{"formula": "rhombohedral Be2Hf3C4", "sg": "No. 166", "xc": "r²SCAN", "formation energy [eV/atom]": -0.79}
{"formula": "Ag4Ni2(TeO6)(TeO3)", "sg": "Cm", "xc": "r2SCAN+U", "maximum on-site magnetic moment [μB]": 1.68, "net magnetization [T]": 0.00, "ferromagnetic stabilization energy relative to the lowest competing magnetic order [meV per magnetic atom]": -6}
{"formula": "orthorhombic Mn2BaO3", "sg": "No. 71", "xc": "r2SCAN+U, at 300 K with vibrations", "V(300 K) from r2SCAN+U including phonons [A^3/atom]": 14.40, "experiment": "volume 14.23 Å³/atom (diffraction)"}
{"formula": "(001)-oriented monoclinic MoTe3O9 surface", "sg": "No. 4", "xc": "r2SCAN+rVV10", "surface energy σ [J/m^2]": 0.41}
{"formula": "Ca7YPd8", "sg": "Pmm2", "xc": "r²SCAN", "cell volume per atom [A^3/atom]": 23.0}
{"formula": "monoclinic V2O5", "sg": "No. 9", "case": "temperature: 900, bands: hse06, carriers: electrons, doping: 19", "xc": "perturbation theory (r2SCAN)", "high-frequency dielectric constant used as input to AMSET": 5.5}
{"formula": "tetragonal Ta5As4", "sg": "No. 87", "xc": "r2SCAN+rVV10", "formation energy [eV/atom]": -0.61}
{"formula": "high-temperature LaBO3", "xc": "r²SCAN", "bulk modulus B0 [GPa]": 111}